1. SrMg6In6 (space group Immm): r²SCAN volume 25 Å³ per atom
2. V2B (space group Fddd): r²SCAN volume 10 Å³ per atom
3. Na2CaC2O6 (space group R-3): r²SCAN volume 12 Å³ per atom [experiment: Na2CaC2O6 (Pbca): volume = 12.20 Å³/atom (296 K, diffraction)]
4. CrPt3Te8 (space group C2/m): r2SCAN+rVV10 volume 26 Å³ per atom